First-principles data

With rigid-ion Morse (force field), we obtain for ZrO2 in Pca21 (+2% biaxial strain in the (100) plane) a volume of 11.7 Å3/atom. In experiments on unstrained ZrO2 (Pca21), the volume is 11.28 Å³/atom (diffraction). With PBEsol, we obtain for ordered Ga₀.₅In₀.₅N in #166 (using the GaScN₂ cell parameters) (remark: doubtful) an ε∞ (isotropic average) of 8.615. With PET-OMat-S (machine-learned potential), we obtain for La₂TlAlO₆ in #123 a lowest optical-branch frequency at the BZ center (negative for an imaginary mode) of -233.5 cm^-1. With HSE06, we obtain for ScGe₂TaO₆ in #25 a computed minimum direct energy gap of 3.218 eV. Calculations on CsCl-type TmZn with LDA yield a N(E) within ~0.2 eV of EF of 4.832 states/eV per atom, an average vF of 0.699 10⁵ m/s, a spin polarization P close to the Fermi level of -89.00 % and a maximum spin magnetic moment on a single atom of 1.224 μB. Calculations on Zr3Ti4N7 in C2/m (-1.6% uniaxial strain along [001]) with PET-OMAD-S (machine-learned potential) yield a strain energy of 3.306 meV atom⁻¹ and a tension-positive uniaxial stress of -6.429 GPa. With PBE, we obtain for TaVO₅ in #11 ([010], [001] shear strain component = +1.12%) a hole conductivity effective mass (directional harmonic mean) of 2.636 m₀, a strain energy of 0.063 meV atom⁻¹ and a shear stress component of 0.217 GPa. With GLLB-SC, we obtain for ordered Ge₀.₇₅Si₀.₂₅O₂ in #3 (-1% (001) biaxial strain) (remark: doubtful) a hole conductivity effective mass (directional harmonic mean) of 1.105 m₀. Calculations on MnCrGe₂ in #225 with PBE (remark: without LO-TO splitting) yield a maximum zone-center phonon frequency (no LO-TO splitting) of 215 cm^-1. Calculations on CaPbTi₂O₆ in #123 with HSE06 yield a computed minimum direct energy gap of 2.761 eV. Calculations on Ru₉Rh in #187 (-1% (0001) biaxial strain) with r2SCAN yield a strain component in the direction normal to (0001) of 0.571 %. Calculations on W₂BSi in #187 with PBEsol yield a N(E) within ~0.2 eV of EF of 0.584 states/eV per atom, an average vF of 3.848 10⁵ m/s, a Hill shear modulus of 88.19 GPa, a Young's modulus (Voigt–Reuss–Hill average) of 238.5 GPa, an elastic modulus C11 of 314.7 GPa and an elastic modulus C12 of 257.0 GPa. Calculations on KNbCl6 in F-43m (+2.4% biaxial strain in the (001) plane) with SevenNet-l3i5+D3(BJ) (machine-learned potential) yield a strain energy of 1.042 meV atom⁻¹ and a mean in-plane stress σ∥ (positive = tensile) of 0.208 GPa. Calculations on orthorhombic perovskite BaTiO₃ (+1.2% (001) biaxial strain) with rigid-ion Morse (force field) (remark: doubtful) yield a strain energy of 3.889 meV atom⁻¹ and a mean in-plane stress σ∥ (positive = tensile) of 3.977 GPa. With PBEsol, we obtain for PbZrO₃ in #62 a heat of formation of -2.57 eV per atom. With revPBE, we obtain for C2Si3 in Cm (-3.6% uniaxial strain along [100]) a N(E) within ~0.2 eV of EF of 0.112 states/eV per atom. With PBE+D3(BJ), we obtain for CuAlF₂Cl₂ in #99 a cell parameter a of 3.566 Å, a unit-cell parameter c of 8.025 Å, a ρ of 3.245 g/cm^3 and an average nearest-neighbor distance ⟨dNN⟩ of 1.979 Å. Calculations on a two-dimensional structure of Sb₂Te₃ with PBE+D3(BJ) yield a valence band maximum below the vacuum level of 4.89 eV. Calculations on GeSc₂Se₂Te₂ in #119 (+2% (001) biaxial strain) with r2SCAN yield a volume of 27.1 Å3/atom. Calculations on InSn2N in P63/mmc with PET-OMAD-S (machine-learned potential) (remark: without LO-TO splitting) yield a maximum zone-center phonon frequency (no LO-TO splitting) of 187 cm^-1. With MS2, we obtain for HfMoS₄ in #187 (-1.5% (0001) biaxial strain) (remark: doubtful) a N(E) within ~0.2 eV of EF of 0.102 states/eV per atom. Calculations on CoNi3Sn8 in P4/mmm with SevenNet-l3i5 (machine-learned potential) yield an elastic modulus C44 of 13.80 GPa. With PBE+D3(BJ), we obtain for Ga4Te3S in P3m1 (-2% biaxial strain in the (0001) plane) a strain component in the direction normal to (0001) of 1.216 %. With r2SCAN, we obtain for Ag₂NiMn₃O₈ in #186 a maximum spin magnetic moment on a single atom of 3.040 μB.